Simulation summary

| crystal | space group | case | measured | theory | calculated band-gap energy [eV] |
|---|---|---|---|---|---|
| HgZn$_{2}$Sn$_{3}$P$_{6}$ | P$\bar{4}$m2 | - | - | r2SCANh | 0.8 |
| SrZrPd4Ga4 | P4mm | -4.5% biaxial strain in the (001) plane | - | r2SCAN | 0.0 |
| GeBiSbSe$_{4}$ | - | freestanding sheet | - | r2SCAN | 0.2 |
| Pb3SSe2 | Immm | +1.2% biaxial strain in the (001) plane | - | PBE | 0.4 |
| CrGeTe$_{3}$ | - | freestanding sheet, in the CrSiTe$_{3}$ lattice | - | HSE03 | 0.7 |
| wurtzite AlN | P63mc | - | band gap = 6.0 eV (hexagonal) | HSE06@PBE | 5.5 |
| CdZnSe$_{2}$ | P3m1 | - | CdZnSe2 (alloy, F-43m): band gap = 2.1 eV (experimental value quoted from Adachi's 2009 compilation) | PBE0 | 2.4 |
| Pb2HfTiO6 | P4/mmm | at 5 GPa | - | PBE0 | 3.5 |